DFT results

compound; space group; system; functional; remark; work function [eV]; observed
TiTaSi2(100) slab; Immm; d_slab = 8.9 Å; PBE; -; 4.04; -
HfPdSi(010) slab; Pnma; d_slab = 5.8 Å; PBEsol; -; 4.43; -
TiVGe2Si2(110) slab; F222; d_slab = 10.3 Å; r²SCAN; -; 4.15; -
3R-TaSe2; R3m; two-dimensional crystal, 4L; PBEsol; -; 5.50; TaSe2 (P63/mmc): work function = 5.5 eV (film, 4 layers, in-situ ultraviolet photoemission)
CrNbSe4; Pmn21; two-dimensional crystal, 2L; WC; -; 5.19; -
WTeSe; Pm; two-dimensional crystal, 3L; LDA; doubtful; 4.88; -
Ta2NbN3(10-10) slab; P-62m; d_slab = 9.0 Å; PBEsol; -; 4.70; -
Li3As(111) slab; Pm-3m; d_slab = 11.4 Å; PBEsol; -; 3.83; -
NbMnN(110) slab; I41md; d_slab = 7.4 Å; PBE; -; 3.45; -
Ru; -; (111) surface slab, thickness ≈ 13 Å, Rh substituted for the outermost Ru; PBEsol; -; 4.94; -
ZrB12(001) slab; Fm-3m; d_slab = 3.7 Å; PBE; -; 5.93; -
NaCl-type LaP(110) slab; -; d_slab = 12.7 Å; PBEsol; -; 3.30; -